Crystal, Symmetry, System, Theory, Remark, Result, experimental value
Cs4MnGe2O7, P-1, -, PBE+U, -, magnetic moment 0.36 μB per atom, -
CsMnBi, P4/nmm, same cell size and shape as RbMnBi, hybrid DFT (HSE06), -, calculated smallest direct gap 1.320 eV; largest spin moment on one atom 4.407 μB, "unstrained CsMnBi (P4/nmm): ordered moment = 4.33 μB (powder, for Mn, 8.5 K, neutron diffraction)"
Ga₄Br₇, R3̄m, +1.5% isotropic strain within the (0001) plane, DFT (r2SCAN), -, volume 32.8 Å³ per atom, -
TaVN₂, P4/mmm, -, DFT-PBEsol, -, volume 9.6 Å³ per atom, -
Cu₂InScO₄, P3̄m1, -, DFT-PBE, doubtful, hole mass (harmonic mean over directions) 2.527 m_e, -
ordered TiGa₀.₂₅Al₀.₇₅, Pmmm, -, MACE-MPA-0 (machine-learned potential), -, shear modulus (Hill average) 71.09 GPa; Young's modulus (Hill average) 179.1 GPa, -
Cu₂O, Pn3̄m, +2% isotropic strain within the (111) plane, PBE0, -, calculated band gap 2.68 eV, "unstrained Cu2O (cuprite, Pn-3m): band gap = 2.1 eV"
Fe₃Co₄Ni₂Si₃, P3̄m1, +2% isotropic strain within the (0001) plane, optB88-vdW, -, magnetic moment 1.14 μB per atom, -
ordered Sn₀.₇Si₀.₃, Imm2, -, vdW-DF, -, calculated band gap 0.00 eV, -
Ta₂C, Fd3̄m, -, PET-OMAD-S (machine-learned potential), -, volume 13.8 Å³ per atom, "Ta2C (P-3m1): volume = 13.77 Å³/atom (293 K, diffraction)"
WMo₃S₅Se₃, Pm, "+2.25% shear, axes [010] and [001]", PBE+D3(BJ), -, mean distance to the nearest neighbour 2.430 Å; shortest distance from Mo to its first shell of neighbours 2.396 Å; longest distance from Mo to its first shell of neighbours 2.531 Å, -
Ti2SSe3, P3m1, -, optB88-vdW, doubtful, density of states within about 0.2 eV of the Fermi level 0.217 states/eV per atom, -
anatase TiO2, I41/amd, +1.5% biaxial strain in the (001) plane, DFT-PBEsol, -, strain normal to the (001) plane -2.134 %, -
ordered Zr₀.₅Ti₀.₅Si₂, Amm2, at a pressure of 12 GPa, CHGNet 0.3.0 (machine-learned potential), -, volume 14.3 Å³ per atom, -
HfPtS4, P2/m, -, PBE+D3(BJ), -, bulk modulus 42 GPa, -
Ba4SrO5, I4/mmm, -, SCAN, -, calculated smallest direct gap 2.501 eV, -
ordered Si₃.₅Ge₀.₅C₃, R3m, at a pressure of 8 GPa, GFN1-xTB (tight binding), -, volume 12.0 Å³ per atom, -
Al₃PSb₂, P3m1, -, DFT-PBEsol, -, calculated band gap 0.27 eV, -
YLuO₃, R3̄c, -, SCAN, -, calculated smallest direct gap 3.665 eV, -
MoSO6, Pmn21, at 0.5 GPa, DFT (LDA), -, volume 12.4 Å³ per atom, "MoSO6 (C2/c) at ambient pressure: volume = 14.08 Å³/atom (153 K, diffraction)"
Y₃TiO₆, P6̄2m, -, MACE-MPA-0 (machine-learned potential), -, elastic constant C44 24.41 GPa; Poisson's ratio (Hill average) 0.370; longitudinal speed of sound in a polycrystal 5.555 km/s; transverse speed of sound in a polycrystal 2.520 km/s; elastic Debye temperature 325.1 K, -
Al₄TeSe₂S, P3m1, -, PBE+D3(BJ), -, volume 25.1 Å³ per atom, -
ordered Ge₀.₃₇₅Si₀.₆₂₅, Amm2, -2.4% axial strain along [010] at fixed cross-section, GFN1-xTB (tight binding), -, lowest optical phonon at the zone centre (negative if imaginary) 60.51 cm⁻¹, -
GeSb2Se2Te2, R3m, -, PET-MAD-S 1.6 (machine-learned potential), -, lowest optical phonon at the zone centre (negative if imaginary) -31.95 cm⁻¹, -
Rb2S3, Cmc21, on the lattice of Cs2S3, hybrid DFT (HSE06), -, calculated band gap 2.39 eV, -
BC8 Ge, -, at a pressure of 4 GPa, Tersoff (force field), -, lowest optical phonon at the zone centre (negative if imaginary) 112.0 cm⁻¹, -
In₂GaSe₃, P3̄m1, same cell size and shape as In₂GaTe₃, DFT-PBE, doubtful, density of states within about 0.2 eV of the Fermi level 0.429 states/eV per atom, -
Na2CO3, C2/m, +2.4% biaxial strain in the (001) plane, DFT-PBE, -, calculated smallest direct gap 3.820 eV, -
Pt3Au, Pm-3m, -, PET-OMat-S (machine-learned potential), -, bulk modulus 204 GPa, -
Mg3InGaO6, R3m, -3% uniaxial strain along [0001], DFT (r2SCAN), -, calculated smallest direct gap 2.740 eV, -
AlB₅P₆, Amm2, -, GFN1-xTB (tight binding), -, volume 17.6 Å³ per atom, -
ordered Sn₀.₅Ge₀.₅Se, Pmc2₁, "+1% biaxial strain in (001), no Poisson relaxation", HSE06@PBE, -, calculated smallest direct gap 1.404 eV, -